First-principles data

B2 TiRu [Pm-3m], at 3 GPa / PBEsol / cell volume per atom: 13.9 Å³/atom [observed: TiRu (Pm-3m) at ambient pressure: volume 14.42 Å³/atom (diffraction)]
TeMoO6 [P4/mbm] / HSE06@PBE / calculated E_g^dir: 2.127 eV
MoWSe3Te, sheet, -0.75% uniaxial strain along the shortest lattice vector / PBEsol / strain energy: 0.726 meV per atom / σ_2D (uniaxial, tensile positive): -0.872 N/m
cubic mercury telluride [#216] / LDA / cell volume per atom: 33.2 Å³/atom [observed: volume 33.50 Å³/atom (diffraction)]
ZrSiC2 [#8], pressure: 1.5 GPa / optB86b-vdW / calculated E_g^dir: 0.324 eV
Mn2OTe [#25] / PBEsol / cell volume per atom: 17.0 Å³/atom
Mg2NaKAs2 [#99] / PET-OMAD-S (machine-learned potential) (remark: without LO-TO splitting) / ω_max(Γ): 299 cm⁻¹
α-gallium nitride / PBE+D3(BJ) / cell volume per atom: 11.5 Å³/atom [observed: volume 11.52 Å³/atom (diffraction)]
ordered Zr0.5Ti0.5Se2 [#10], +0.5% (100) biaxial strain / PBE+D3(BJ) / cell volume per atom: 22.5 Å³/atom [observed: unstrained Zr0.5Ti0.5Se2 (P2/m): volume 23.13 Å³/atom (diffraction)]
MnCo2Cr2O8 [C2/m] / PBE+U / ΔH_f: -1.80 eV atom⁻¹
hexagonal Na3Sb [P63/mmc] / GW (G0W0 from PBE) / calculated E_g^dir: 1.047 eV [observed: band gap 1.1 eV (hexagonal, Na3As type, n-type)]
Fe2BiScO6 [#146], ferromagnetic (0001) sheets with alternating magnetization / PBEsol / cell volume per atom: 11.4 Å³/atom